When Ba6MgPbO2 in Fm-3m, No. 225 (-1% biaxial strain in the (001) plane) is calculated with HSE06, the volume is 33.7 Å³/atom. Experimentally, unstrained HgS (F-43m) has a volume of 25.05 Å³/atom (diffraction). We ran PBEsol on β-mercury(II) sulfide in F-43m, No. 216 (-1.2% uniaxial strain along [111]) and found that its volume is 25.4 Å³/atom. When Ta2Nb3Ag in Cmmm is calculated with r²SCAN+rVV10, the volume is 17.7 Å³/atom. We ran r²SCAN+SOC on Mg4La4CdHg3In4 in P-43m and found that its volume is 26.1 Å³/atom. We ran r2SCAN on PdIn2F5 in P4/mmm, No. 123 (+2% biaxial strain in the (001) plane) and found that its volume is 19.3 Å³/atom. We ran AM05 on AgCu2Cl4 in P-42m (at 2 GPa) and found that its volume is 21.7 Å³/atom. As measured, C15H15N3O2 (P-1) at ambient pressure has a volume of 9.46 Å³/atom (120 K, diffraction). When C15H15N3O2 in P-1, No. 2 (at 4 GPa) is calculated with SevenNet-0+D3(BJ) (machine-learned potential), the volume is 7.5 Å³/atom. When LiICl2 in P63/mmc (at 2 GPa) is calculated with vdW-DF-cx, the volume is 24.4 Å³/atom. We ran r2SCAN on Ti4CoCu in P4/mmm and found that its volume is 14.9 Å³/atom. When ordered ZnS0.6Se0.4 in R3m, No. 160 (-1.5% uniaxial strain along [0001]) is calculated with Stillinger-Weber (force field), the volume is 20.9 Å³/atom. We ran r2SCAN on Ta7Co in Pm-3, No. 200 and found that its volume is 17.3 Å³/atom. We ran PBEsol on AgZn5 in Cmmm (-2.25% uniaxial strain along [010]) and found that its volume is 14.3 Å³/atom. When BaCuSi2 in Cmcm, No. 63 is calculated with r2SCAN, the volume is 21.4 Å³/atom. We ran SevenNet-l3i5 (machine-learned potential) on SrMg2PbTe4 in P2/m, No. 10 and found that its volume is 31.6 Å³/atom. We ran PET-OMat-S (machine-learned potential) on Sc6MgZnO2 in Fm-3m (-0.8% biaxial strain in the (110) plane) and found that its volume is 17.3 Å³/atom. We ran r2SCAN on Al5As3Se3 in Pmm2 (at 0.5 GPa) and found that its volume is 23.8 Å³/atom. We ran rVV10 on C10H8Cl2AgI2N2 in P-1, No. 2 (-3.6% biaxial strain in the (001) plane) and found that its volume is 13.1 Å³/atom. When MgAgHg2Te4 in Ama2 is calculated with HSE06, the volume is 33.9 Å³/atom. We ran PET-MAD-S 1.6 (machine-learned potential) on Hf2NbMo3 in R-3m, No. 166 (+2% biaxial strain in the (0001) plane) and found that its volume is 18.8 Å³/atom. We ran PBEsol on GaB4As3PSb in P1, No. 1 (-1% biaxial strain in the (100) plane) and found that its volume is 15.3 Å³/atom. When n-butane (C4H10) (at 3 GPa) is calculated with r²SCAN+D3(BJ), the volume is 6.2 Å³/atom. As measured, unstrained U3O8 (C222) has a volume of 15.08 Å³/atom (diffraction). We ran r2SCAN on U3O8 (uranous-uranic oxide) in Cmmm, No. 65 (+2.25% biaxial strain in the (010) plane) and found that its volume is 15.8 Å³/atom. When La8Cu2Ag in C2/m, No. 12 is calculated with PET-MAD-S 1.6 (machine-learned potential), the volume is 29.8 Å³/atom. When Al5GaN5As in P1, No. 1 (-1.2% biaxial strain in the (001) plane) is calculated with r²SCAN+D3(BJ)-ATM, the volume is 11.9 Å³/atom.